Simulation summary

According to PBE, orthorhombic K₂AgBi [No. 63] has a longest Bi–neighbour distance in the first coordination sphere of 2.820 Å.

At the PBE level, rhombohedral Mg₂Zn₃S₅ [No. 160] (-3% (0001) biaxial strain) shows a harmonic average of the effective mass of holes over crystal directions of 0.524 m0.

At the SevenNet-0 (machine-learned potential) level, tetragonal Li₂PbGeS₄ [No. 82] shows a mean atomic volume of 24.5 A^3/atom.

At the PBEsol level, orthorhombic Ba₃Al₂Sn₂ [No. 71] shows a DOS within ~0.2 eV of EF of 0.390 states/eV per atom.

According to RPBE, tetragonal CuIn₄ [No. 139] (uniaxially strained by +1.5% along [100]) has a computed VBM–CBM gap of 0.00 eV.

According to WC, rhombohedral InGaN₂ [No. 160] has a computed minimum direct band gap of 0.188 eV. Experimentally, In0.5Ga0.5N (alloy, wurtzite, P63mc) has a band gap of 1.75 eV (film, 295 K, optical absorption).

According to PBE+U, K3MnGe2O7 [C2/c] has a mean atomic volume of 17.9 A^3/atom.

At the PBEsol level, SnGe3S4 [Pm] shows an average S-site bond length (6 nearest neighbors) of 2.756 Å.

According to PET-OMat-S (machine-learned potential), Pt3IrGe2Si2 [Pm] has a compression modulus of 168 GPa.

At the HSE06@PBE level, hexagonal indium(II) sulfide [No. 194] (initial structure: P63/mmc) shows a computed VBM–CBM gap of 1.55 eV. When InS (orthorhombic, Pnnm) is measured, the band gap is 1.9 eV.

At the PET-OMAD-S+D3(BJ) (machine-learned potential) level, zinc-blende indium(III) phosphide shows a mean atomic volume of 24.7 A^3/atom. Experimentally, it has a volume of 25.27 Å³/atom (diffraction).

At the r²SCAN+D4 level, wurtzite AlAs [P63mc] shows a mean atomic volume of 22.6 A^3/atom. Experiment gives AlAs (F-43m) a volume of 22.67 Å³/atom (diffraction).

According to LDA, tetragonal MgCdTe₂ [No. 123] (uniaxially strained by -0.5% along [001]) (remark: without LO-TO splitting) has a top zone-centre optical mode of 172 cm⁻¹.

According to PBEsol, orthorhombic HfZr₂NbO₈ [No. 25] (-1% (001) biaxial strain) has an energy relative to the unstrained structure of 4.330 meV/atom and a mean in-plane stress σ∥ (positive = tensile) of -6.136 GPa.

At the PET-MAD-S 1.6 (machine-learned potential) level, trigonal Lu₂ScAl₉ [No. 164] shows a C44 of 54.57 GPa, a Poisson's ratio (Voigt–Reuss–Hill average) of 0.199, an isotropic aggregate VP of 5.576 km s⁻¹, a transverse elastic wave velocity in the polycrystal of 3.418 km s⁻¹ and a θD from elastic constants of 428.8 K.

At the HSE06 level, TiSn3S8 [R-3m] (+1% uniaxial strain along [1-100]) shows a computed VBM–CBM gap of 1.38 eV.